Compound; Space group; Case; Theory; Remark; Result; experimental value
YGaHf₂Se₆; P3̄1m; -; DFT-HSE06; -; calculated energy band gap 0.08 eV; -
Sr₂Ga₃Al; P6̄m2; -; DFT-r2SCAN; -; volume 26.2 A^3/atom; -
Cs₂YbI₂Br₂; I4/mmm; -; the free ion's multiplets; -; effective magnetic moment of the free f ion at room temperature 0.00 Bohr magnetons; -
RhOF; Pmmn; (001) surface; HSE06, with the vacuum from r²SCAN+rVV10; -; "HSE06 E_vac − E_VBM at the most stable surface 8.15 eV; depth of the HSE06 conduction band minimum below the vacuum level 6.04 eV"; -
LaOsGe₂; P2₁/m; -; DFT-r2SCAN; -; volume 20.9 A^3/atom; -
3C polytype of SiC containing 10^18.05 Ga dopant atoms/cm³ after growth at 1400 °C with anion share 1; -; -; HSE06 with PBEsol spin-orbit shift and charged-cell correction; -; acceptor depth 0.181 eV; -
Mg2(difluoroterephthalate)(terephthalate)(tetrazine); -; -; our DFT code (rVV10); -; "binding energy Eb of adsorbed NF₃ 23.7 kJ/mol; density 0.683 g/cm3; diameter of the largest included sphere (Di) 9.27 angstrom; maximum diameter of a sphere that can diffuse through 7.4 angstrom"; -
LaPd₂Ga; Pnma; -; DFT-r2SCAN; -; "density 8.81 g/cm3; signed distance to the hull of all other phases (positive above) -23 meV atom⁻¹; E_coh 4.64 eV atom⁻¹; density of states at the Fermi level 0.47 per eV per atom"; -
3.2 µm of 4H-Al3GaN4, doped to 2e15 cm⁻³; -; -; DFT-PBEsol; -; ΔE vs. binaries 12.8 meV atom⁻¹; -
Na₃YIBr₅; Fdd2; -; r²SCAN+rVV10; -; "density 3.58 g/cm3; signed distance to the hull of all other phases (positive above) 15 meV atom⁻¹; E_coh 3.51 eV atom⁻¹"; -
platinum on palladium on rhenium (0001) at a temperature of 150 °C; -; -; RPBE adsorption energies and vibrations in a desorption rate by detailed balance; -; T_desorption 379 K; -
GaAlO₃; R3̄; -; DFT-HSE06; -; calculated energy band gap 6.05 eV; GaAlO3 (alloy, R-3c): band gap = 6.45 eV (film, XPS energy-loss onset)
CdBrCl; I4/m; -; r²SCAN+rVV10; -; magnetic moment per atom 0.00 μB per atom; -
Si: the Si(001) surface with 1 B and 3 Ge added, and 1 Si removed, structure da12a3; -; -; our DFT code (PBEsol); -; ΔE vs. initial structure -0.32 eV; -
K₄NaAlO₄; I222; -; DFT-r2SCAN; -; magnetic moment per atom 0.00 μB per atom; -
Ca₃YNi₆; Cm; -; DFT-r2SCAN; -; E_form -0.17 eV atom⁻¹; -
Sr–O defect in a layer of Ga₁₇In₁₉N₃₆ of thickness 10 nm; -; -; VASP (PBE+U); -; "defect level above the VBM 0.3429 eV; electron capture barrier ΔEb 0.363 eV"; -
Ba₂ZrTiO₆; Fm3̄m; -; DFT-r2SCAN; -; "density 6.16 g/cm3; signed distance to the hull of all other phases (positive above) 1 meV atom⁻¹; E_coh 6.65 eV atom⁻¹"; -
Bi-doped Si (5×10¹⁶ cm⁻³) under a strain of +0.6%; -; -; VASP (r²SCAN); -; "dopant binding energy EB 37.8 meV; root-mean-square radius 2.98 nm; carrier freeze-out temperature 126 K"; -
NC–Si–Si–Cl dimer with S inserted into the dimer bond (+1.5% applied strain); -; -; DFT-PBE; -; strain and steric energy penalty 1.11 eV per dimer; -
Pb4OF6; P42/nmc; -; DFT-r2SCAN; -; magnetic moment per atom 0.00 μB per atom; -
K on B in CHA-type silica with 0 Ge; -; -; r²SCAN-D4; -; "binding energy Eb of adsorbed CO₂ 45.6 kJ/mol; density 1.63 g/cm3; maximum diameter of a sphere that can diffuse through 3.2 angstrom"; -
Ag₂SeO₄; Fd3̄m; -; DFT-r2SCAN; -; volume 13.6 A^3/atom; Ag2SeO4 (Fddd): volume = 14.60 Å³/atom (diffraction)
Mo₆SbS₈; R3̄; (112̄0) facet; DFT-r2SCAN; -; E_vac − EF 5.31 eV; -
LiBaIr; P4/nmm; (001) facet; r²SCAN+rVV10; -; surface energy σ 0.50 J/m^2; -
NbRuAs; Pnma; -; DFT-PBEsol; -; volume 15.1 A^3/atom; -
CrTiO₅; P4/n; start: r²SCAN; G0W0 from r²SCAN; -; "G0W0-corrected r2SCAN minimum direct band gap 3.07 eV; G₀W₀/r²SCAN gap difference Eg(direct) − Eg(fundamental) 0.22 eV"; -
Li₂BaIr₃; P6/mmm; -; DFT-PBE; -; "density 11.25 g/cm3; signed distance to the hull of all other phases (positive above) 68 meV atom⁻¹; E_coh 4.64 eV atom⁻¹; density of states at the Fermi level 0.94 per eV per atom"; -
SrCd₂Br₆; R3̄; (0001) facet; r²SCAN+rVV10; -; "EA (semi-local DFT) 4.06 eV; VBM depth below vacuum (semi-local functional) 7.62 eV"; -
RePd; P6̄m2; -; r²SCAN+rVV10; -; "density 16.83 g/cm3; E_coh 6.08 eV atom⁻¹; density of states at the Fermi level 0.839 per eV per atom"; -
Sr defect in Ga₁₉In₁₇N₃₆ (layer thickness 4 nm); -; -; HSE06 configuration-coordinate curves, with band edges from PBE+U shifted to HSE06; -; electron capture barrier ΔEb 0.0780 eV; -
Dy₂MoSiO₈; I4̄m2; -; DFT-HSE06; 4f levels left out; calculated smallest direct band-gap energy Eg,dir 3.20 eV; -